Crystal	Symmetry	System	Theory	Atomic volume [Å³/atom]	measured
rhombohedral ScIn3O6	R3	-	SevenNet-0 (machine-learned potential)	13.0	-
cubic Mg2HgPb	Fm-3m	-	HSE06 hybrid DFT	23.3	-
monoclinic Mo2H	C2/m	-	r2SCAN meta-GGA	11.2	-
monoclinic FeCo3Cu2	P2/m	-	HISS	12.5	-
CsCl-type KH	Pm-3m	+2.4% biaxial strain in the (001) plane	HSE06 hybrid DFT	20.6	unstrained KH (Fm-3m): volume = 23.15 Å³/atom (diffraction)
tetragonal Al2SbAs	P4/mmm	+2.4% uniaxial strain along [110]	PET-OMat-S (machine-learned potential)	21.8	-
triclinic Bi2In2S5O	P1	-0.75% biaxial strain in the (010) plane	r2SCAN+SOC	23.4	-
tetragonal V4GaGe	P4/mmm	+1% biaxial strain in the (001) plane	r2SCAN meta-GGA	13.8	-
tetragonal Mg4CuGa	I422	-1.5% biaxial strain in the (100) plane	r2SCAN meta-GGA	18.7	-
rhombohedral SrYAl3Ga	R3m	-	r2SCAN+D3(BJ)	20.9	-
cubic W3Mo	Pm-3n	-	MACE-MPA-0 (machine-learned potential)	16.1	-
trigonal In4N2PAs	P3m1	-	HSE06 hybrid DFT	20.7	-
YAg3Ge	P4mm	-	PET-MAD-S 1.6 (machine-learned potential)	20.3	-
orthorhombic Zr2MoWGe4Si4	C222	-	HSE06 hybrid DFT	15.7	-
monoclinic MoNbRuCu	P2/m	-	DFT (PBEsol)	14.4	-
orthorhombic Cu2InGaSe2S2	Fmm2	-1.5% uniaxial strain along [010]	r2SCAN meta-GGA	21.3	-
rock-salt CsF	Fm-3m	+1.6% uniaxial strain along [001]	r2SCAN meta-GGA	27.5	unstrained CsF (Fm-3m): volume = 27.11 Å³/atom (diffraction)
VTe2	R3m	-	r2SCAN+D3(BJ)-ATM	26.2	VTe2 (C2/m): volume = 24.47 Å³/atom (diffraction)
tetragonal AuCu2Zn	P4/mmm	-	r2SCAN meta-GGA	13.5	-
cubic MnFeNiGa	F-43m	at 5 GPa	DFT (PBEsol)	11.1	-
Ba2CaMoO6	C2/m	-	N12	14.4	Ba2CaMoO6 (Fm-3m): volume = 14.71 Å³/atom (diffraction)
orthorhombic NiPtCuAl	Pmmm	-	HSE06 hybrid DFT	12.6	-
orthorhombic Y2ZnGa	Immm	-	HSE06 hybrid DFT	22.8	-
tetragonal Zn2SiO4	I-42m	-	DFT (PBEsol)	12.3	Zn2SiO4 (R-3): volume = 12.52 Å³/atom (diffraction)